DFT results

We ran WC on ordered CsNa0.5Li0.5Te0.25Se0.75 [Fmm2] (at 4.5 GPa) and found that its mean atomic volume is 27.7 Å³/atom.
Experimentally, KS2Y (R-3m) has a volume of 25.54 Å³/atom (293 K, diffraction). We ran PET-OMAD-S (machine-learned potential) on KS2Y [R-3m] and found that its mean atomic volume is 25.0 Å³/atom.
When Ag3Al [Cmmm] is calculated with PET-MAD-S 1.6 (machine-learned potential), the mean atomic volume is 16.8 Å³/atom.
When magnesium sesquicarbide [Pnnm] is calculated with PBEsol+D3(BJ), the mean atomic volume is 12.2 Å³/atom.
We ran DFT-PBEsol on Ba3O2P2Se6 [P-3m1] and found that its mean atomic volume is 26.7 Å³/atom.
We ran DFT-r2SCAN on BaScAuTe3 [Cmcm] and found that its mean atomic volume is 30.7 Å³/atom.
We ran DFT (LDA) on NbCo4Ag [F-43m] and found that its mean atomic volume is 11.8 Å³/atom.
We ran DFT-HSE06 on AuO6ScSr2 [Fm-3m] and found that its mean atomic volume is 12.8 Å³/atom.